Calculated properties

| crystal | symmetry | functional | volume per atom [Å3/atom] | experiment |
|---|---|---|---|---|
| Mg2SiO4 (magnesium orthosilicate) | I-42d | r2SCAN | 11.1 | Mg2SiO4 (Pnma): volume = 10.37 Å³/atom (295 K, diffraction) |